DFT results

At the r²SCAN level, rhombohedral MgCN2 in #166 ((11-20) plane strained biaxially by -0.5%) shows a volume of 10.8 Å³/atom.
According to PET-MAD-S 1.6 (machine-learned potential), HfAuZn4 in F-43m has a volume of 15.6 Å³/atom.
At the SevenNet-0 (machine-learned potential) level, monoclinic Y2GeO5 in #15 shows a volume of 14.7 Å³/atom. Experiment gives it a volume of 14.09 Å³/atom (300 K, diffraction).
At the r²SCAN level, rhombohedral NiF3 (nickel fluoride) in #148 shows a volume of 10.6 Å³/atom.
According to PBEsol, hexagonal Mn2Co3Si (manganese cobalt silicide) in #194 has a volume of 11.3 Å³/atom.
At the SOGGA11 level, monoclinic CoPSe in #14 shows a volume of 14.8 Å³/atom.
At the PBEsol level, monoclinic Pt2Pd5 intermetallic in #12 ((001) plane strained biaxially by +2%) shows a volume of 14.8 Å³/atom.
At the r²SCAN+D3(BJ) level, monoclinic AsOF in #9 shows a volume of 16.2 Å³/atom.
At the SevenNet-l3i5 (machine-learned potential) level, tetragonal HoCoC (holmium cobalt carbide) in #131 shows a volume of 14.9 Å³/atom.
At the rVV10 level, monoclinic ZrTiVSe6 (zirconium titanium vanadium selenide) in #8 shows a volume of 23.8 Å³/atom.
At the CHGNet 0.3.0 (machine-learned potential) level, trigonal Sr3PbSn2O9 (strontium lead tin oxide) in #164 shows a volume of 14.5 Å³/atom.
At the r²SCAN level, monoclinic TiNb4 intermetallic in #12 (under uniaxial strain of -0.8% in the [100] direction) shows a volume of 17.8 Å³/atom.
At the MACE-MPA-0+D3(BJ) (machine-learned potential) level, rhombohedral Sr2SiGeH12 in #166 ((0001) plane strained biaxially by +1.2%) shows a volume of 10.5 Å³/atom.
At the HSE06 level, trigonal Ca2H3Br in #164 shows a volume of 15.2 Å³/atom.
According to r²SCAN, tetragonal Pb6SiGeO2 in #123 has a volume of 24.6 Å³/atom.
At the PET-OMat-S (machine-learned potential) level, orthorhombic Gd2NiZn3 intermetallic in #25 (under uniaxial strain of +1.5% in the [010] direction) shows a volume of 20.1 Å³/atom.
At the GAM level, GeSi8C in Cm shows a volume of 18.0 Å³/atom.
At the rVV10 level, C14H8Hg2I4S6 in P-1 shows a volume of 17.9 Å³/atom. Experimentally, C14H8Hg2I4S6 (P-1) has a volume of 17.91 Å³/atom (100 K, diffraction).
According to HISS, HfV6Mn2 in C2/m has a volume of 13.2 Å³/atom.
According to HSE06, TiB in Pnma (+3% uniaxial strain along [100]) has a volume of 10.7 Å³/atom. Experiment gives unstrained TiB (Pnma) a volume of 10.67 Å³/atom (diffraction).
At the PET-OMAD-S (machine-learned potential) level, TlSe-type InGaSe2 in I4/mcm (+2.4% uniaxial strain along [110]) shows a volume of 24.9 Å³/atom.
According to PBEsol, tetragonal Ni3IrPt4 intermetallic in #139 has a volume of 13.3 Å³/atom.
According to PBEsol, monoclinic ScAgV2O7 (scandium silver vanadium oxide) in #5 has a volume of 13.5 Å³/atom.
At the r²SCAN level, hexagonal PbSi4O9 in #188 shows a volume of 12.0 Å³/atom.
According to r²SCAN, monoclinic CrTi2HfC2N2 in #8 (ordered Cm structure with 54% unlike-atom pairs) has a volume of 10.2 Å³/atom.
According to PBEsol, rhombohedral Ga in #166 has a volume of 17.7 Å³/atom. Experiment gives Ga (Cmcm) a volume of 18.68 Å³/atom (257 K, diffraction).
According to PBEsol, Cu2ZnIn2Se5 in Cm has a volume of 23.7 Å³/atom.
At the mBEEF level, stillwellite-type PbBPO5 shows a volume of 12.1 Å³/atom. In experiments on it, the volume is 11.55 Å³/atom (diffraction).
According to LDA, Li6AsP in P-6m2 has a volume of 14.5 Å³/atom.
According to PBEsol, W4Ge3Si5 in Cm (+3.6% biaxial strain in the (010) plane) has a volume of 14.8 Å³/atom.
According to r²SCAN, tetragonal Pt5LiAg2 intermetallic in #139 ((001) plane strained biaxially by -1.5%) has a volume of 15.0 Å³/atom.
According to PBEsol, tetragonal ReRu2Sb (rhenium ruthenium antimonide) in #139 has a volume of 15.3 Å³/atom.